DFT results

When a (001)-oriented Pr3Mg7In4 surface (C2/m, no. 12) is calculated with r2SCAN+rVV10, the E_vac − EF is 3.67 eV.
We ran DFT-PBEsol on a (0001)-oriented LaMg2P2 surface (P-3m1, no. 164) and found that its E_vac − EF is 2.42 eV.
We ran DFT (r2SCAN) on a (10-12)-oriented Nb5N6 surface (P63/mcm, no. 193) and found that its E_vac − EF is 3.35 eV.
We ran DFT (r2SCAN) on a (10-10)-oriented Ca2Au6Si3 surface (R-3c, no. 167) and found that its E_vac − EF is 4.21 eV.
We ran DFT (r2SCAN) on a (10-12)-oriented Nb5Ge3C surface (P63/mcm, no. 193) and found that its E_vac − EF is 3.95 eV.
We ran DFT (r2SCAN) on a (001)-oriented Hf4ZrC4 surface (C2/m, no. 12) and found that its E_vac − EF is 3.38 eV.
We ran DFT (r2SCAN) on the (100) surface of Ca (Im-3m) and found that its E_vac − EF is 2.79 eV. As measured, Ca (Fm-3m) has a work function of 2.87 eV.
When the (150) surface of SrPdIn4 (Cmcm) is calculated with DFT (r2SCAN), the E_vac − EF is 3.70 eV.